First-principles data

PBEsol predicts that Pt-site Zn (site 1 of 2) in Fe3Pt4Ni5 in Pmmm (x_Zn = 25%) has a DOS within ~0.4 eV of EF of 0.937 states/eV per atom, a spin polarization ratio near the Fermi energy of -53.53 %, a net spin magnetization integrated over the cell of 12.77 μB and a maximum local spin moment of 3.003 μB.

LDA predicts that the Zr2VN3 (10-10) surface in P-3m1 (10.9 Å thick film) (remark: doubtful) has a work function Φ of 3.69 eV.

PBE gives N substituting for S (next to 3 Nb) in NbMoS4 in P-6m2 (under +3% of biaxial strain in the (0001) plane, 6.25% N) (remark: doubtful) a DOS within ~0.4 eV of EF of 0.370 states/eV per atom.

Measurements on MgZnO2 (alloy, P63mc) find a band gap of 4.5 eV (film). PBE+D4 gives MgZnO2 in Pmn21 (under +2% of biaxial strain in the (001) plane ({0001} on the underlying hexagonal axes)) a calculated maximum gap around the Fermi energy of 1.910 eV and a calculated ε(lowest unoccupied) − ε(highest occupied) of 1.910 eV.